Simulation summary

[DFT-PBEsol] antiperovskite La3InO (Pm-3m): calculated density = 7.231 g cm⁻³, average nearest-neighbor distance = 2.712 Å, cell parameter a = 5.010 Å, ⟨d_NN⟩ (La site, 2-fold coordination) = 2.505 Å; vs observed: a = 5.072 Å (X-ray powder diffraction)
[TM] Cu4Al2InBS8 (C2): m_h* (harmonic average over directions) = 0.899 mₑ
[hybrid DFT (HSE06)] NiRuCu3 (Imm2): average volume per atom = 11.9 Å³ per atom
[rev-vdW-DF2] Te2O2SeS (Pm) (remark: doubtful: it relaxed to a cell whose proportions differ from the given one's by over 8%): lowest Γ-point phonon frequency excluding acoustic modes (imaginary reported as negative) = 12.27 cm-1, absorption edge at α = 10 μm⁻¹ = 1.837 eV, 589 nm reflectivity = 46.83 %, refractive index at 589 nm = 4.990, extinction coefficient k at 589 nm = 1.289, refractive index at 193 nm = 1.040